With DFT-PBE, we obtain for lithium hydrogen sulfide (space group Ama2) a volume of 16.0 Å^3/atom. Experimentally, it has a volume of 15.90 Å³/atom (diffraction). Calculations on Cd1 Se2 Zn1 (space group P3m1) (P = 4 GPa) with DFT-PBEsol yield a volume of 23.6 Å^3/atom. Calculations on Ni3S2 (space group R32) (-0.8% uniaxial strain along [11-20]) with PET-OMAD-S (machine-learned potential) yield an energy relative to the unstrained structure of 0.387 meV atom⁻¹ and a uniaxial stress (+ tensile, − compressive) of -1.232 GPa. Calculations on Al1 In1 O3 (space group R3m) with PBE+D3(BJ) (remark: without LO-TO splitting) yield a highest-frequency Γ mode without LO–TO splitting of 646 cm-1. Calculations on Al2 Ir1 Rh1 (space group P4/mmm) with MACE-MPA-0 (machine-learned potential) yield an incompressibility of 230 GPa. With DFT-PBEsol, we obtain for NbVN2 (space group Pmm2) an incompressibility of 339 GPa. Calculations on B2 N1 P1 (space group P-6m2) (P = 4 GPa) with GFN1-xTB (tight binding) (remark: doubtful: it relaxed to a cell whose proportions differ from the given one's by over 8%) yield a hole conductivity effective mass (directional harmonic mean) of 0.206 m0. Calculations on SnGeSi5C5 (space group Cm) (-2% biaxial strain in the (001) plane) with DFT-PBEsol yield a volume of 16.2 Å^3/atom. Calculations on Hf2ZrCN (space group R3m) (-1.5% biaxial strain in the (0001) plane) with DFT (r2SCAN) yield a unit cell dimension a of 3.225 Å, a c-axis lattice parameter of 23.96 Å, a ρ of 10.95 g cm⁻³, a mean nearest-neighbour distance of 2.225 Å, a minimum first-shell distance around C of 2.204 Å and a maximum first-shell C–neighbour separation r_max of 2.358 Å. With PET-OMat-S (machine-learned potential), we obtain for Ge1 Si2 (space group Cm) a volume of 23.2 Å^3/atom. Calculations on C2 Si1 Sn1 (space group P-6m2) (using the GeSiC2 cell parameters) with rev-vdW-DF2 (remark: without LO-TO splitting) yield a highest-frequency Γ mode without LO–TO splitting of 1125 cm-1. Calculations on B1 C2 Ga2 (space group I4/mmm) with PET-OMAD-S (machine-learned potential) yield a Hill shear modulus of 38.17 GPa, a Hill-averaged Young's modulus of 104.2 GPa, a second-order elastic constant C11 of 275.0 GPa, a second-order elastic constant C12 of -7.83 GPa, a second-order elastic constant C13 of 75.38 GPa and a second-order elastic constant C33 of 360.1 GPa. Calculations on Hf1 Mo1 N2 (space group P-6m2) with DFT-PBEsol (remark: without LO-TO splitting) yield a highest-frequency Γ mode without LO–TO splitting of 608 cm-1. Calculations on Ag3 Ni2 Sr1 (space group P6/mmm) (-1% biaxial strain parallel to (0001)) with DFT-PBEsol (remark: doubtful) yield a density of electronic states g(E) within roughly 0.2 eV on either side of the Fermi level of 0.542 states/eV per atom. With DFT (LDA), we obtain for alpha-tin (remark: doubtful) a ρ of 5.811 g cm⁻³. As measured, Sn (Fd-3m) has a density of 5.765 g/cm³ (gray tin). With DFT (LDA), we obtain for O3 Pb1 Sn1 (space group Amm2) (-3.6% biaxial strain parallel to (001)) a unit cell dimension a of 3.880 Å, a unit cell dimension b of 5.513 Å, a c-axis lattice parameter of 5.945 Å, a ρ of 9.767 g cm⁻³, a mean nearest-neighbour distance of 2.058 Å and a minimum first-shell distance around O of 1.959 Å. As measured, unstrained O3 Pb1 Sn1 (phase not stated) has a density of 8.1 g/cm³. With DFT-PBEsol, we obtain for cubic potassium germanium iodide a volume of 39.0 Å^3/atom. With DFT (r2SCAN), we obtain for Cd4SeS3 (space group P-43m) a frequency of the lowest Γ-point optical mode (negative values denote imaginary frequencies) of 49.14 cm-1, an ε∞ (isotropic average) of 5.763, a directionally averaged long-wavelength refractive index of 2.401 and a ne − no of 0.000. Experiment gives CdSe0.25S0.75 (alloy, P63mc) a refractive index of 2.32 (film, transmission). With MACE-MPA-0 (machine-learned potential), we obtain for Al1 C4 Si1 Ti6 (space group P-6m2) (P = 4 GPa) a volume of 12.1 Å^3/atom. With DFT-PBEsol, we obtain for an isolated sheet of zirconium diselenide (in-plane uniaxial ε = +6%, ⊥ shortest lattice translation) a frequency of the lowest Γ-point optical mode (negative values denote imaginary frequencies) of 91.78 cm-1. Calculations on C2 Cr3 N1 (space group P-62m) (+0.8% biaxial strain parallel to (0001)) with AM05 (remark: doubtful) yield a volume of 8.0 Å^3/atom. Calculations on stannous oxide (space group Pmn21) (ε = +1% along [001], all other strain components zero) with PBEsol+D3(BJ) (remark: doubtful: it relaxed to a cell whose proportions differ from the given one's by over 8%) yield a frequency of the lowest Γ-point optical mode (negative values denote imaginary frequencies) of 83.11 cm-1. With SevenNet-l3i5+D3(BJ) (machine-learned potential), we obtain for Mo1 Se3 Te1 W1 (space group P3m1) (ε = -4.5% along [1-100], all other strain components zero) an energy relative to the unstrained structure of 17.11 meV atom⁻¹ and a uniaxial stress (+ tensile, − compressive) of -5.929 GPa. Calculations on Al4 Tb1 (space group Imma) ((001)-plane biaxial strain: -3%, cell clamped out of plane) with DFT-PBEsol yield a net spin moment of 1.15 Bohr magnetons per atom.